Computed values

Measurements on RbZnF3 (P63/mmc) find a volume of 14.50 Å³/atom (diffraction). At the SevenNet-0 (machine-learned potential) level, cubic perovskite rubidium trifluorozincate shows a volume per atom of 15 Å^3/atom. As measured, SnO2 (P42/mnm) has a volume of 11.92 Å³/atom (diffraction). According to GGA-PBEsol, tin(IV) oxide (SnO2) in Fddd has a volume per atom of 23 Å^3/atom. At the rigid-ion Morse (force field) level, MgO2Zn in Cm shows a volume per atom of 12 Å^3/atom. According to r2SCAN+rVV10, I6PbSnTl2 in P4/mmm has a volume per atom of 47 Å^3/atom. At the PET-OMat-S (machine-learned potential) level, BaSc2ZrO6 in P4/mmm shows a volume per atom of 13 Å^3/atom. At the GGA-PBE level, HfPPtZr in P2_1/m shows a volume per atom of 18 Å^3/atom. At the GGA-PBEsol level, AsNb4P3 in C2 (+2% biaxial strain parallel to (010)) shows a volume per atom of 16 Å^3/atom. According to PET-OMAD-S+D3(BJ) (machine-learned potential), AsNaSSe in R3m has a volume per atom of 20 Å^3/atom. At the GGA-PBEsol level, Se5Te in P1 shows a volume per atom of 25 Å^3/atom. As measured, SiO2 (C2/c) has a volume of 11.45 Å³/atom (diffraction). According to BKS (force field), coesite (silicon(IV) oxide) has a volume per atom of 12 Å^3/atom. According to GGA-PBE, Ba2ZrVS6 in P-3m1 (+1.5% biaxial strain in the (11-20) plane) has a volume per atom of 25 Å^3/atom. According to DFT-LDA, MoNbS4 in R3m (under uniaxial strain of +1.6% in the [1-100] direction) has a volume per atom of 17 Å^3/atom. At the GGA-PBEsol level, GaN3Sc2 in Immm (at 10 GPa) shows a volume per atom of 10 Å^3/atom. At the GGA-PBE level, CoCuAl2 in P4/mmm (-1.5% uniaxial strain along [100]) shows a volume per atom of 12 Å^3/atom. At the PET-OMat-S (machine-learned potential) level, LiTiC2O6 in R32 shows a volume per atom of 10 Å^3/atom. According to SevenNet-l3i5 (machine-learned potential), W3Mo in P2/m (-1.5% uniaxial strain along [100]) has a volume per atom of 16 Å^3/atom. In the lab, Ni (Fm-3m) shows a volume of 10.94 Å³/atom (diffraction). At the DFT-LDA level, nickel (Ni) shows a volume per atom of 10 Å^3/atom. At the MACE-MPA-0 (machine-learned potential) level, Ti2NiAl5 in P2 (at 8 GPa) shows a volume per atom of 14 Å^3/atom. At the GGA-PBE level, NNbTa in P3m1 (under uniaxial strain of -0.5% in the [0001] direction) shows a volume per atom of 14 Å^3/atom. Measurements on unstrained V4Zn5 (I4/mmm) find a volume of 14.22 Å³/atom (diffraction). At the GGA-PBEsol level, V4Zn5 in I4/mmm (+0.8% biaxial strain parallel to (001)) shows a volume per atom of 13 Å^3/atom. At the MACE-MPA-0 (machine-learned potential) level, Ti5C2N3 in R-3m (+2% biaxial strain in the (0001) plane) shows a volume per atom of 10 Å^3/atom. At the GGA-PBE level, AlInMnNi in P4/mmm (+2% biaxial strain in the (001) plane) shows a volume per atom of 15 Å^3/atom. According to PET-MAD-S 1.6 (machine-learned potential), CuAg2TeS3I in Cm has a volume per atom of 25 Å^3/atom. When unstrained CoSi2 (Fm-3m) is measured, the volume is 12.87 Å³/atom (diffraction). According to GGA-PBEsol, fluorite-type cobalt disilicide (-1.5% biaxial strain parallel to (001)) has a volume per atom of 12 Å^3/atom.